Zr3AlN [#63], uniaxial [001] strain of +3%, laterally clamped
functional: r²SCAN
N(E) within ~0.2 eV of E_F: 0.505 states/eV per atom
E_strained − E_unstrained: 12.07 meV per atom
stress along the uniaxial loading direction (positive for tension): 7.058 GPa

Y3MnO [#127]
functional: r²SCAN
N(E) within ~0.2 eV of E_F: 0.679 states/eV per atom
electron spin polarization in an energy window around E_F: -14.32 %
highest spin magnetic moment among all atomic sites: 4.456 μ_B

SrCuGe3 [#107], keeping the SrPdGe3 lattice
functional: HSE06
N(E) within ~0.2 eV of E_F: 0.199 states/eV per atom

CaCuO2 [#65], under 8 GPa
functional: PBEsol
N(E) within ~0.2 eV of E_F: 0.263 states/eV per atom

Mg2Ge [#129]
functional: optB88-vdW
N(E) within ~0.2 eV of E_F: 0.284 states/eV per atom

Ag2IrCl6 [#148]
functional: r²SCAN+D3(BJ)
N(E) within ~0.2 eV of E_F: 0.971 states/eV per atom
G_VRH: 9.16 GPa
Young's modulus (Voigt–Reuss–Hill average): 24.27 GPa
elastic modulus C11: 50.90 GPa
elastic modulus C12: 32.16 GPa
elastic modulus C13: 10.60 GPa

Cu2Ni3Sn2 [#12], under biaxial strain of +1.5% in the (001) plane, other dimensions fixed
functional: r²SCAN
N(E) within ~0.2 eV of E_F: 0.573 states/eV per atom
E_strained − E_unstrained: 4.949 meV per atom
half-trace of the in-plane stress tensor (compression negative): 3.344 GPa

LiScRhPt [#216], keeping the MgScRhPt lattice
functional: LDA
N(E) within ~0.2 eV of E_F: 0.337 states/eV per atom
mean Fermi speed: 7.614 10⁵ m/s

Ti2ZnN [#194], biaxially strained by +2% in the (0001) plane
functional: WC
N(E) within ~0.2 eV of E_F: 0.489 states/eV per atom

W4Ru3Al [#47]
functional: rMS-RPBEl
N(E) within ~0.2 eV of E_F: 1.096 states/eV per atom

Zr2FeSi2 [C2/m], -1% uniaxial strain along [001]
functional: PBEsol
N(E) within ~0.2 eV of E_F: 0.543 states/eV per atom
E_strained − E_unstrained: 1.161 meV per atom
stress along the uniaxial loading direction (positive for tension): -2.485 GPa

211 MAX phase Ta2AlC
functional: HSE12s+SOC
N(E) within ~0.2 eV of E_F: 0.313 states/eV per atom

Heusler TiCo2Al [#225]
functional: TM
N(E) within ~0.2 eV of E_F: 0.352 states/eV per atom
mean Fermi speed: 3.760 10⁵ m/s
electron spin polarization in an energy window around E_F: 99.88 %
highest spin magnetic moment among all atomic sites: 0.656 μ_B
experiment: ordered moment 0.35 μB (for Co)

Ta5Mn4Co [#123]
functional: WC
N(E) within ~0.2 eV of E_F: 0.415 states/eV per atom
electron spin polarization in an energy window around E_F: 16.68 %
highest spin magnetic moment among all atomic sites: 1.172 μ_B

TiCo2Al5 [P2/m]
functional: r²SCAN
N(E) within ~0.2 eV of E_F: 0.532 states/eV per atom

Ag7In3 [#12]
functional: vdW-DF2
remark: doubtful
N(E) within ~0.2 eV of E_F: 0.278 states/eV per atom

AuAgZn2In2 [#156], keeping the AuAgCu2In2 lattice
functional: r²SCAN
N(E) within ~0.2 eV of E_F: 0.309 states/eV per atom

Mg4Bi2N [#139]
functional: r²SCAN
N(E) within ~0.2 eV of E_F: 0.358 states/eV per atom
G_VRH: 21.74 GPa
Young's modulus (Voigt–Reuss–Hill average): 58.30 GPa
elastic modulus C11: 86.32 GPa
elastic modulus C12: 59.19 GPa
elastic modulus C13: 39.32 GPa

Ni2Co3Ru5 [Amm2], Amm2 order with 60% unlike pairs
functional: r²SCAN
N(E) within ~0.2 eV of E_F: 1.086 states/eV per atom
electron spin polarization in an energy window around E_F: -17.56 %
highest spin magnetic moment among all atomic sites: 1.909 μ_B

Cs2MoBr5I [#107]
functional: PBEsol
N(E) within ~0.2 eV of E_F: 0.647 states/eV per atom
electron spin polarization in an energy window around E_F: 100 %
highest spin magnetic moment among all atomic sites: 1.645 μ_B

Pd3Cu2In2 [#166], biaxially strained by -1% in the (0001) plane
functional: r²SCAN
N(E) within ~0.2 eV of E_F: 0.335 states/eV per atom
E_strained − E_unstrained: 2.776 meV per atom
half-trace of the in-plane stress tensor (compression negative): -2.851 GPa

CeZnMg [#194]
functional: r²SCAN
N(E) within ~0.2 eV of E_F: 0.945 states/eV per atom
electron spin polarization in an energy window around E_F: 51.05 %
highest spin magnetic moment among all atomic sites: 1.166 μ_B

Ru4IrPdGe2 [#115], keeping the Fe4IrPdGe2 lattice
functional: mBEEF
N(E) within ~0.2 eV of E_F: 0.521 states/eV per atom

PuPt [#63]
functional: PBEsol+SOC
N(E) within ~0.2 eV of E_F: 3.119 states/eV per atom
highest spin magnetic moment among all atomic sites: 4.647 μ_B
maximum magnitude of the site-projected orbital moment: 2.678 μ_B

HfTi2Cr2N5 [#160], biaxially strained by +0.8% in the (0001) plane
functional: r²SCAN+rVV10
N(E) within ~0.2 eV of E_F: 0.260 states/eV per atom
electron spin polarization in an energy window around E_F: -13.44 %
highest spin magnetic moment among all atomic sites: 2.525 μ_B

KNdO2 [#166], biaxially strained by +1.5% in the (10-10) plane
functional: PBEsol+SOC
N(E) within ~0.2 eV of E_F: 1.157 states/eV per atom
highest spin magnetic moment among all atomic sites: 2.806 μ_B
maximum magnitude of the site-projected orbital moment: 1.969 μ_B

PtPdSi2 [#11], biaxially strained by +1.2% in the (010) plane
functional: PBEsol
N(E) within ~0.2 eV of E_F: 0.251 states/eV per atom
E_strained − E_unstrained: 2.534 meV per atom
half-trace of the in-plane stress tensor (compression negative): 2.362 GPa

MgHfNi4 [#216], under biaxial strain of -3.6% in the (001) plane, other dimensions fixed
functional: OFR2
N(E) within ~0.2 eV of E_F: 0.616 states/eV per atom
E_strained − E_unstrained: 45.59 meV per atom
half-trace of the in-plane stress tensor (compression negative): -16.95 GPa

Y4PAsSb2 [P2/m], on the lattice of Sc4PAsSb2
functional: PBEsol
N(E) within ~0.2 eV of E_F: 0.182 states/eV per atom

RuNi2Al3 [P-3m1]
functional: LDA
N(E) within ~0.2 eV of E_F: 0.505 states/eV per atom

AgMnS2 [#194], keeping the AgNiS2 lattice
functional: PBEsol+SOC
remark: doubtful
N(E) within ~0.2 eV of E_F: 0.390 states/eV per atom

Ta3WB3 [#160], ε_[0001] = +2.25%, uniaxial
functional: MS1
N(E) within ~0.2 eV of E_F: 0.413 states/eV per atom